monoclinic Ba₃Ga₂ in C2/c, monoclinic by r2SCAN => a 9.012 angstrom, unit-cell parameter b 9.179 angstrom, unit cell dimension c 9.420 angstrom, density ρ 4.956 g/cc, avg. NN distance r_NN 3.099 angstrom, ∠(a, c) of the conventional cell 108.5 °
hexagonal GdCo₄B in P6/mmm, hexagonal by PBEsol => a 4.950 angstrom, unit cell dimension c 6.743 angstrom; vs measured: a = 5.059 Å (CeCo4B type, 298 K)
trigonal Nb₅V₃C₃N₅ in P3m1, trigonal, O-on-N substitution (O_N) (site 3 of 5), 20% O by r2SCAN => a 2.918 angstrom, unit cell dimension c 22.37 angstrom, avg. dopant–NN distance (6 neighbors) 2.231 angstrom, relative change in volume per atom 0.421 %
tetragonal Sr₂IrNiO₆ in I4/m, tetragonal by r2SCAN => a 5.514 angstrom, unit cell dimension c 7.937 angstrom, density ρ 7.185 g/cc, avg. NN distance r_NN 2.071 angstrom, smallest interatomic separation 1.929 angstrom
hexagonal Mg₃Pt₃Al₂ in P6₃/mcm, hexagonal, In-on-Mg substitution (In_Mg), 1 in 12 by r2SCAN => a 7.615 angstrom, unit cell dimension c 5.255 angstrom, avg. dopant–NN distance (15 neighbors) 3.105 angstrom, relative change in volume per atom 0.387 %
InAl4Sb5 in I-4m2 by HSE06 => a 4.415 angstrom, unit cell dimension c 31.20 angstrom, density ρ 4.541 g/cc, avg. NN distance r_NN 2.690 angstrom, smallest interatomic separation 2.673 angstrom
monoclinic Ba₂MnO₃ in C2/c, monoclinic, Rb-on-Ba substitution (Rb_Ba) (site 2 of 2), 1 in 8 by r2SCAN (remark: not the ground state) => a 5.780 angstrom, unit-cell parameter b 11.57 angstrom, unit cell dimension c 12.82 angstrom, avg. dopant–NN distance (6 neighbors) 2.923 angstrom, relative change in volume per atom -0.351 %
triclinic Ba₂LaRuO₆ in P1̄, triclinic, Sr-on-La substitution (Sr_La), 1 in 4 by r2SCAN (remark: not the ground state) => a 6.022 angstrom, unit-cell parameter b 6.020 angstrom, unit cell dimension c 6.063 angstrom, avg. dopant–NN distance (6 neighbors) 2.398 angstrom, relative change in volume per atom -0.199 %
hexagonal VIrGa in P6̄2m, hexagonal by r2SCAN => a 7.204 angstrom, unit cell dimension c 2.796 angstrom, density ρ 12.40 g/cc, avg. NN distance r_NN 2.572 angstrom, smallest interatomic separation 2.537 angstrom
cryolite (Na₃AlF₆) by r2SCAN => a 5.354 angstrom, unit-cell parameter b 5.587 angstrom, unit cell dimension c 9.358 angstrom; vs measured: a = 5.414 Å (monoclinic alpha phase, 295 K, P21/n setting, diffraction, on the paper's own axes)
Ba3SnN in Pm-3m, Ge substituting for Sn, 1 in 8 by r2SCAN => a 5.524 angstrom, avg. dopant–NN distance (12 neighbors) 3.874 angstrom, relative change in volume per atom -0.541 %
orthorhombic MgSeO₄ in Pnma, orthorhombic, Br-on-O substitution (Br_O) (site 3 of 3), 1 in 32 by HSE06 => a 8.997 angstrom, unit-cell parameter b 7.134 angstrom, unit cell dimension c 5.110 angstrom, relative change in volume per atom 8.276 %
TiTaIr2 in P4/mmm, Mo substituting for Ta, 1 in 8 by r2SCAN => a 2.903 angstrom, unit cell dimension c 7.245 angstrom, avg. dopant–NN distance (12 neighbors) 2.828 angstrom, relative change in volume per atom -0.391 %
rhombohedral KNbO3 in R3m, Ni substituting for Nb, 11.1% Ni by PBEsol => a 5.596 angstrom, unit cell dimension c 6.854 angstrom, avg. dopant–NN distance (6 neighbors) 1.909 angstrom, relative change in volume per atom -3.495 %
HfTaGe in I4/mmm by r2SCAN => a 3.855 angstrom, unit cell dimension c 14.71 angstrom, density ρ 13.13 g/cc, avg. NN distance r_NN 2.752 angstrom, smallest interatomic separation 2.726 angstrom
trigonal ordered Cd₀.₅Zn₀.₅S₀.₃₇₅Se₀.₆₂₅ in P3m1, trigonal, Sb-on-Se substitution (Sb_Se) (site 2 of 5), 1 in 15 by r2SCAN => a 4.080 angstrom, unit cell dimension c 27.33 angstrom, avg. dopant–NN distance (4 neighbors) 2.734 angstrom, relative change in volume per atom 0.689 %
monoclinic NbW₃CN₃ in Cm, monoclinic, Sb-on-W substitution (Sb_W) (next to 1 C and 5 N), 1 in 9 by r2SCAN => a 5.776 angstrom, unit-cell parameter b 5.852 angstrom, unit cell dimension c 5.853 angstrom, avg. dopant–NN distance (6 neighbors) 2.401 angstrom, relative change in volume per atom 3.550 %
plumboselite (Pb₃SeO₅) by r2SCAN+rVV10 => a 10.52 angstrom, unit-cell parameter b 10.64 angstrom, unit cell dimension c 5.728 angstrom; vs measured: a = 10.521, b = 10.715, c = 5.745 Å (296 K, diffraction, on the paper's own axes)
triclinic AgSO₄ in P1̄, triclinic, Br-on-S substitution (Br_S), 1 in 6 by r2SCAN => a 4.776 angstrom, unit-cell parameter b 4.794 angstrom, unit cell dimension c 8.283 angstrom, avg. dopant–NN distance (4 neighbors) 1.633 angstrom, relative change in volume per atom 2.939 %
tetragonal Mn₂IrCo₂PtAl₂ in P4̄m2, tetragonal, Cu-on-Ir substitution (Cu_Ir), 1 in 4 by PBEsol => a 4.145 angstrom, unit cell dimension c 5.849 angstrom, avg. dopant–NN distance (8 neighbors) 2.482 angstrom, relative change in volume per atom -0.713 %
MgZn6O7 in I-4m2, Fe substituting for Zn (site 3 of 3), 8.33% Fe by r2SCAN => a 3.233 angstrom, unit cell dimension c 31.73 angstrom, avg. dopant–NN distance (4 neighbors) 1.979 angstrom, relative change in volume per atom 0.435 %
trigonal MgZn₅S₃Te₃ in P3m1, trigonal by r2SCAN => a 4.110 angstrom, unit cell dimension c 20.05 angstrom
CaO3 in Aea2 by HSE06 => a 5.788 angstrom, unit-cell parameter b 6.053 angstrom, unit cell dimension c 5.611 angstrom, density ρ 2.976 g/cc, avg. NN distance r_NN 1.670 angstrom, average distance d_avg from Ca to the 12 nearest atoms 2.659 angstrom
Sr2Pd3ZnGa4 in P-4m2 by r2SCAN => a 4.396 angstrom, unit cell dimension c 10.37 angstrom, density ρ 6.950 g/cc, avg. NN distance r_NN 2.719 angstrom, average distance d_avg from Ga to the 4 nearest atoms 2.560 angstrom